## Nb4AlGeC2 (P-6m2)
r²SCAN results
formation energy: -0.58 eV/atom

## Sc5Sn3 (P6_3/mcm)
r2SCAN+rVV10 results
elongation of the equilibrium shape: 1
flatness of the equilibrium shape: 1.181
share of the equilibrium shape on its main form of face: 28 %
mean surface energy of the equilibrium shape: 1.46 J/m²
formation energy of a 5 nm particle: -0.520 eV per atom
sphericity of the equilibrium shape: 0.96

## GdP5 (P2_1/m)
r²SCAN results
magnetic moment: 0.00 μB/atom

## Ta4Nb4Ru (I4/mmm), (210) surface plane
r²SCAN results
surface energy: 2.78 J/m2

## Nb3B2 (P4/mbm), (201) surface plane
r²SCAN results
adsorption energy of whole N2 in r2SCAN: -1.40 eV

## K2AgNbS4 (Fddd)
r²SCAN results
formation energy: -1.18 eV/atom

## BaCu2In5 (Immm), (103) surface plane
r²SCAN results
surface energy: 0.58 J/m2

## Cs2BaP2O6 (R-3m), (01-12) surface plane
r²SCAN results
ionization potential: 4.33 eV

## Mn3InC (Pm-3m)
r²SCAN results
remark: the magnetic order is undecided
magnetic moment: 0.00 μB/atom

## CaNi4Sn2 (I4/mcm)
r²SCAN results
magnetic moment: 0.00 μB/atom

## ScSb3Se6 (P2_1/m)
r2SCAN+rVV10 results
formation energy: -0.65 eV/atom

## Ta5Sb4 (I4/m)
r2SCAN, at 300 K with vibrations results
volume at 300 K with vibrations by r2SCAN: 21.25 Å³ per atom
measured: volume 20.62 Å³/atom (293 K, diffraction)

## NaSbSe2 (R-3m)
DD-RSH-CAM with spin-orbit coupling results
calculated excess of the least direct gap over the band gap by DD-RSH-CAM: 0.21 eV

## KBiO2 (C2/c)
r²SCAN results
density: 6.08 g/cm³
energy above competing phases: -42 meV/atom
cohesive energy: 3.70 eV/atom

## HfTi2O (Cmmm)
r2SCAN+rVV10 results
volume: 14.4 Å³/atom

## Mg7Ta16VO48 (Fmmm)
HSE06 results
density: 7.85 g/cm³
energy above competing phases: 2 meV/atom

## CuTe7Se8O32 (P1)
HSE06 results
calculated least direct gap: 3.72 eV

## Hf2ZrC3 (P-3m1), (10-12) surface plane
r²SCAN results
adsorption energy of O by r2SCAN: -0.246 eV

## rock-salt BaO (Fm-3m), (100) surface plane
r2SCAN+rVV10 results
ionization potential: 3.23 eV
measured: BaO (Fm-3m): ionisation energy 5 eV (photoemission threshold)

## BaRh5Sb3 (Cmcm)
r²SCAN results
shear modulus: 46 GPa
Young's modulus: 124 GPa

## Mn5Sn7 (I4mm), (321) surface plane
r²SCAN results
surface energy: 0.76 J/m2

## La3GaO6 (Cmc2_1), interstitial Fe atom (Fe_{i})
r2SCAN, against HSE06's band edges results
defect's donor level, below the conduction-band bottom: 1.86 eV
defect's acceptor level, above the valence-band top: 3.62 eV
defect's deepest level, from the nearer band edge: 2.22 eV

## orthorhombic BeSiN2, (010) surface plane
HSE06, as a correction to r2SCAN+rVV10 results
ionisation energy by HSE06 at the most stable face: 7.57 eV
electron affinity by HSE06: 1.08 eV

## MgAl2SiN4 (Pmn2_1)
r²SCAN results
bulk modulus: 199 GPa

## Zn36C (P-3m1), no spin
r²SCAN results
formation energy: 0.09 eV/atom

## BaCa(CO3)2 (P21/m)
r2SCAN+rVV10 results
shear modulus: 31 GPa
Young's modulus: 80 GPa

## Ba3Nd4O9 (Cc)
r²SCAN results
formation energy: -3.25 eV/atom

## YCuTe2 (C2/m)
r2SCAN+rVV10 results
bulk modulus: 48 GPa

## VMnFe4Si2 (R-3m)
r²SCAN results
volume: 10.8 Å³/atom

## NaCdVO4 (Cmcm)
HSE06 results
calculated band gap: 4.70 eV

## Li2Zn2W2O9 (P-3c1)
r²SCAN results
volume: 10.8 Å³/atom

## Ta6CN2 (P-31m), interstitial S atom (S_{i})
r²SCAN results
binding energy of one added S atom: -2.05 eV
volume that one added S atom takes up: 13.5 Å³
change of the cell's net moment with one S atom added: 0.00 μB